formula & symmetry & case & lab value & functional & volume [Å³/atom] \\
\hline
K3SiTe3 & C2/m & - & volume 37.13 Å³/atom (diffraction) & r2SCAN+rVV10 & 37 \\
ordered ZnSnSb$_{0.5}$P$_{1.5}$ & R3m, #160 & - & - & DFT (r2SCAN) & 25 \\
AlSrF$_5$ & Cmcm, #63 & - & AlSrF5 (P21/c): volume 12.76 Å³/atom (295 K, diffraction) & DFT (r2SCAN) & 13 \\
InTl$_4$Pd$_3$Cs$_2$ & R$\bar{3}$m, #166 & - & - & DFT (r2SCAN) & 30 \\
LiCuFe2S4 & Pmn21 & - & - & DFT (r2SCAN) & 19 \\
AuLiSe$_4$ & P2$_1$/m, #11 & - & - & r2SCAN+rVV10 & 23 \\
B$_2$O$_3$ & I$\bar{4}$2d, #122 & - & B2O3 (P3121): volume 9.05 Å³/atom (diffraction) & DFT (PBE) & 22 \\
Na3CoAl2O6 & C2/m & - & - & DFT (r2SCAN) & 9 \\
zinc-blende InAs & F-43m & - & volume 27.79 Å³/atom (diffraction) & DFT (PBE) & 30 \\
Dy$_2$S$_3$ & R$\bar{3}$c, #167 & - & Dy2S3 (Pnma): volume 21.40 Å³/atom (diffraction) & r2SCAN+rVV10 & 25 \\
VCuB & Pnma & no spin & - & DFT (r2SCAN) & 10 \\
FeCdF$_6$ & P$\bar{1}$, #2 & - & - & r2SCAN+U & 13 \\
NaCl-type SrS & - & - & volume 27.14 Å³/atom (diffraction) & DFT (r2SCAN) & 28 \\
Zr$_3$Ag$_4$O$_8$ & R$\bar{3}$m, #166 & - & - & DFT (PBE) & 16 \\
PrSn & Pm-3m & - & - & DFT (PBE) & 30 \\
NbF$_5$ & C2/m, #12 & - & - & DFT (r2SCAN) & 15 \\
Ir$_5$CrSc$_2$B$_2$ & P4/mbm, #127 & - & - & DFT (PBE) & 14 \\
MgRbSb & P4/nmm, #129 & - & - & DFT (PBE) & 35 \\
CaSb$_2$ & P2$_1$/m, #11 & - & - & r2SCAN+rVV10 & 29 \\
PbZr$_2$ & I4/mmm, #139 & - & - & DFT (r2SCAN) & 24 \\
SnNiFe$_6$ & R$\bar{3}$m, #166 & - & - & DFT (r2SCAN) & 13 \\
PtSrSi$_3$ & I4mm, #107 & - & - & DFT (r2SCAN) & 18 \\
B4H4S6 & P1 & - & - & DFT (r2SCAN) & 19 \\
RbBiFe2O5 & P4/mmm & - & - & r2SCAN+U & 13 \\
SnRbICl$_2$ & Pnma, #62 & - & - & r2SCAN+rVV10 & 36 \\
NaAl2 & Fd-3m & - & - & DFT (r2SCAN) & 21 \\
Ti4B6N & R-3m & no spin & - & DFT (PBE) & 9 \\
Fe$_2$CuNa$_2$O$_6$ & C2, #5 & - & - & DFT (r2SCAN) & 11 \\
K3Cr4S8 & R3m & - & - & DFT (r2SCAN) & 21 \\
PbLiF$_3$ & R3c, #161 & - & - & DFT (r2SCAN) & 12 \\
Fe$_2$K$_5$P$_4$ & C2, #5 & - & - & DFT (r2SCAN) & 28 \\
HgK$_2$Se$_2$ & I4/mmm, #139 & - & - & r2SCAN+rVV10 & 37 \\